Calculations on B2Co2La in I4/mmm, No. 139 (P = 3 GPa) with DFT-PBEsol yield a calculated band gap of 0.00 eV. In experiments on B2Co2La (I4/mmm) at ambient pressure, the band gap is 0 eV (metallic, no gap). Calculations on Cd3Mg2Te5 in I-4m2, No. 119 with PET-OMat-S (machine-learned potential) yield a formation energy of -0.63 eV/atom. With PET-OMat-S (machine-learned potential), we obtain for MgWRu2 in P4/mmm a formation energy of -0.10 eV/atom. With BEEF-vdW, we obtain for ZrRuNiMg in F-43m (on the lattice of ZrRuNiIn) a calculated band gap of 0.00 eV. Calculations on C3Si2Ta in I-4m2, No. 119 with SCAN yield a volume of 11.6 Å³/atom. Calculations on AlLu2Ni2 in Immm, No. 71 with DFT-HSE06 yield a density of states within about 0.2 eV of the Fermi level of 0.430 states/eV per atom. Calculations on CaLa2O6Sn in R3, No. 146 with MACE-MPA-0 (machine-learned potential) yield a formation energy of -3.00 eV/atom. Calculations on AuCa2O6Sc in Fm-3m, No. 225 with DFT-r2SCAN (remark: doubtful) yield a hole mass (harmonic mean over directions) of 2.052 m_e.